| Crystal | Space group | Case | measured | Functional | Remark | Result |
|---|---|---|---|---|---|---|
| monoclinic LaYNb2O8 | C2, No. 5 | H(O) center (site 1 of 4), H doping level: 6.25% | - | DFT-PBEsol | - | lattice parameter a 7.074 angstrom; b-axis length 11.15 angstrom; lattice parameter c 5.074 angstrom; mean distance between the dopant and the closest atom 1.899 angstrom; ΔV/V (per-atom volumes) -0.386 % |
| tetragonal BaCa3Zr4O12 | P-42m, No. 111 | - | - | DFT-r2SCAN | - | heat of formation -3.58 eV atom⁻¹ |
| In3GaAs2Sb2 | Pmm2 | - | - | PET-MAD-S 1.6 (machine-learned potential) | - | bulk modulus 50 GPa |
| ZnSnO3 | C2/m | (100) surface, 6.3 Å film | - | DFT-PBE | - | ionization potential (IP) 6.21 eV |
| MgZrSb2 | R-3m | Sn substituting for Sb, 1 in 14 | - | DFT-PBEsol | - | density of states N(E) averaged over approximately EF ± 0.4 eV 0.489 states/eV per atom |
| tetragonal BNbO4 | I41/amd, No. 141 | V(B)^{×} center, 36 atoms per supercell | - | DFT (LDA) | doubtful: the moment doesn't fit the electron count, so bands are partly filled on this k-mesh | net spin magnetic moment per cell 2.726 μ_B; maximum spin magnetic moment on a single atom 0.465 μ_B |
| orthorhombic TaNbCN | Pmm2, No. 25 | O(N) center, O doping level: 25% | - | DFT-PBE | - | density of states N(E) averaged over approximately EF ± 0.4 eV 0.450 states/eV per atom |
| Ta2O5 | Cmmm | (010) surface, 13.0 Å film | - | r²SCAN+D3(BJ)-ATM | - | surface energy σ 0.91 J/m^2 |
| TiCrP | P-62m | Cu substituting for Cr, 1 in 9 | - | DFT-r2SCAN | - | lattice parameter a 6.347 angstrom; lattice parameter c 3.283 angstrom; average of the 12 shortest interatomic distances from the doping site 2.643 angstrom; ΔV/V (per-atom volumes) 0.544 % |
| Cu3Au-type ZrIr3 | - | - | - | rev-vdW-DF2 | - | density of states N(E) averaged over approximately EF ± 0.2 eV 0.710 states/eV per atom; mean magnitude of the group velocity on the Fermi surface 5.021 10⁵ m/s |
| tetragonal CsMn2P2 | I4/mmm, No. 139 | V(P)^{×} center, 25-site supercell, all Δμ = 0 relative to the elemental phases | - | vdW-DF | doubtful: it includes the strain energy of another functional's geometry | E_form 2.92 eV |
| B19 TiPt | Pmma | (100) surface, 6.9 Å film | - | DFT-r2SCAN | doubtful: it includes the strain energy of another functional's geometry | surface energy σ 1.98 J/m^2 |
| LaAgF4 | R-3m | neutral La vacancy, 24-atom cell | - | DFT-PBEsol | - | mean outward relaxation of the nearest neighbours around the defect 0.436 angstrom; largest displacement magnitude among host-lattice atoms 1.033 angstrom |
| 4H-GaSe | - | - | GaSe (P63mc): band gap = 3.0 eV (film, 2 layers, 77 K, scanning tunnelling spectroscopy) | HSE06@PBE | - | calculated lowest direct band-gap energy E_dir 1.538 eV |
| Ga3AlP2Sb2 | Cm | neutral Al vacancy, 32-atom cell | - | DFT-PBE | - | calculated electronic gap between occupied and empty levels 0.000 eV |
| rhombohedral SnSb2S2Te2 | R3m, No. 160 | - | - | SevenNet-0 (machine-learned potential) | doubtful: it includes the strain energy of another functional's geometry | heat of formation -0.22 eV atom⁻¹ |